First-principles data

Compound, Symmetry, Method, Volume [Å³/atom], lab value
monoclinic C3 N3 Nb4 V2, #12, DFT-PBEsol, 10.1, -
orthorhombic Au3 Ga2 In1 Sb2, #25, DFT-PBE, 24.8, -
monoclinic Nb2 O3 Pd1 S3, #8, PBE+D3(BJ), 15.7, -
bcc Tl, -, r²SCAN+D3(BJ), 29.1, volume 29.25 Å³/atom (diffraction)
hexagonal Al1 Ni1 Y1, #189, DFT-r2SCAN, 18.0, -
orthorhombic As3 Ga1 In2, #44, DFT-PBEsol, 26.3, -
SnGe, I-4m2, DFT-PBE, 23.8, -
tetragonal Ni1 Si4 Ti1, #123, MACE-MPA-0 (machine-learned potential), 14.9, -
orthorhombic C5 Hf3 N3 Nb5, #38, PET-MAD-S 1.6 (machine-learned potential), 11.5, -
monoclinic C4 Ge1 Si2 Sn1, #6, DFT-PBEsol, 12.1, -
InGa2Al3P6, Cm, PET-OMat-S (machine-learned potential), 21.7, -
hcp Cd, P63/mmc, PBE+D3, 22.2, volume 21.59 Å³/atom (diffraction)
monoclinic As1 O4 Sb1, #11, PBE+D3(BJ), 14.9, volume 14.65 Å³/atom (diffraction)
cubic Al1 Ga3 Sb4, #215, LAK, 30.7, -
rhombohedral C1 Ge1 Sn2, #160, DFT-PBEsol, 21.8, -
orthorhombic C1 N3 Ta2 W2, #42, PET-MAD-S 1.6 (machine-learned potential), 10.6, -
orthorhombic Cl3 I3 K2 Re1, #42, SevenNet-0 (machine-learned potential), 35.9, -
tetragonal Nb1 Ru2 Ta1, #123, PET-MAD-S 1.6 (machine-learned potential), 15.9, -
trigonal C3 Ge1 Si4, #156, DFT-r2SCAN, 13.4, -
γ-Y2Si2O7, -, PET-OMAD-S (machine-learned potential), 12.8, "Y2Si2O7 (C2/m): volume 12.91 Å³/atom (100 K, diffraction)"
Mg2SiO4, Fd-3m, PBE+D3, 9.5, volume 9.36 Å³/atom (diffraction)
α-Ga2O3, #167, DFT-PBEsol, 9.7, "Ga2O3 (C2/m): volume 10.44 Å³/atom (273 K, diffraction)"
rhombohedral Cd3 Hg1 Te5 Zn1, #160, DFT-PBE, 35.0, -
monoclinic Hg3 Mg3 S5 Se1, #8, AM05, 25.1, -